First-principles data

DFT-PBEsol predicts that LiSbBr4 (P2/m) (under 1 GPa) has a calculated band gap of 1.48 eV.
optB88-vdW gives an ultrathin sheet of HfZrSe4 (+3% equibiaxial in-plane strain) an electron affinity of 5.27 eV.
rev-vdW-DF2 predicts that Mg2SnGeO4 (Cm) (-2% uniaxial strain along [100]) (remark: doubtful: the result may have an error that comes from the set-up or the analysis) has a mean electron effective mass of 3.61 electron masses.
HSE06@PBE gives InGa7P5As3 (Cm) (remark: doubtful: the k-mesh, or the interpolation on it, may be too coarse) a calculated band gap of 1.57 eV.
HSE06@PBE predicts that an ultrathin sheet of SnBiSbTe4 has an ionization potential of 5.14 eV.
DFT (r2SCAN) predicts that Fe3PdN (Pm-3m) has a volume of 11.4 Å³ per atom.
Experiment gives WO3 (P21/c) a = 7.297, b = 7.528, c = 7.68 Å (monoclinic, powder, P21/n setting, XRD Rietveld refinement, on the paper's own axes) and a density of 7.16 g/cm³ (crystalline, approximate). DFT-PBEsol gives monoclinic tungsten trioxide (P2_1/c) a lattice constant a of 7.620 Å, a lattice constant b of 7.498 Å, a lattice constant c of 7.698 Å, a density of 7.002 g/cm³, a mean distance to the nearest neighbour of 1.809 Å and a β of the conventional cell of 90.37 °.
DFT-PBE predicts that RuFeTe2Se2 (P2/m) (remark: doubtful) has a lattice constant a of 5.134 Å, a lattice constant b of 3.846 Å, a lattice constant c of 6.141 Å, a density of 7.819 g/cm³, a mean distance to the nearest neighbour of 2.476 Å and a β of the conventional cell of 93.11 °.
GFN1-xTB (tight binding) predicts that Al3P2As (Cc) has a volume of 21.4 Å³ per atom.
DFT-PBE gives ZrO2 (P42/nmc) (+1.5% biaxial strain in the (001) plane) a strain normal to the (001) plane of -0.567 %.
DFT-PBE predicts that silver tetrachloroaluminate (P-42c) has a hole mass (harmonic mean over directions) of 1.753 m_e, a shear modulus (Hill average) of 1.92 GPa, a Young's modulus (Hill average) of 5.35 GPa, an elastic constant C11 of 10.44 GPa and an elastic constant C12 of 5.13 GPa.
SevenNet-l3i5 (machine-learned potential) predicts that LaLuNb2O8 (C2) has a formation energy of -3.09 eV per atom.
Experiment gives YH2 (Fm-3m) a bulk modulus of 85.34 GPa (polycrystal, resonant ultrasound spectroscopy). DFT (LDA) predicts that delta-yttrium dihydride has a bulk modulus of 92 GPa.
DFT-PBEsol gives cubic perovskite TlGeI3 a bulk modulus of 23 GPa.
In experiments on unstrained As (R-3m), the volume is 21.52 Å³/atom (299 K, diffraction). PBE+D4 predicts that rhombohedral arsenic (uniaxial strain ε = +2.4% along [1-100]) has a volume of 21.1 Å³ per atom.
DFT (r2SCAN) predicts that Y2Sc3InN6 (C2/m) has a shear modulus (Hill average) of 126.8 GPa and a Young's modulus (Hill average) of 310.9 GPa.
PET-MAD-S 1.6 (machine-learned potential) predicts that an ultrathin sheet of HfSSe has a mean in-plane Young's modulus of the sheet of 68.67 N/m.
MACE-MPA-0 (machine-learned potential) predicts that ErCoAuB2 (I-4m2) has a formation energy of -0.27 eV per atom.
DFT (r2SCAN) predicts that Pb2SSe (C2/m) (+3% (001) biaxial strain) has a longest distance from S to its first shell of neighbours of 3.068 Å and a strain normal to the (001) plane of -2.121 %.
DFT-PBE gives LiBeBi (P63/mmc) (remark: without LO-TO splitting) a highest zone-center phonon frequency of 496 cm⁻¹.
hybrid DFT (HSE06) gives α-lithium nitride a calculated smallest direct gap of 2.266 eV.
DFT (r2SCAN) predicts that CdVO3 (Cmmm) (remark: doubtful: two programs disagree under PBEsol) has a calculated band gap of 0.55 eV.
SevenNet-l3i5 (machine-learned potential) predicts that Mg3ZnSe4 (Pm-3m) has a bulk modulus of 67 GPa.
MACE-MPA-0 (machine-learned potential) predicts that Ti4CN3 (Pmmm) has a formation energy of -1.58 eV per atom.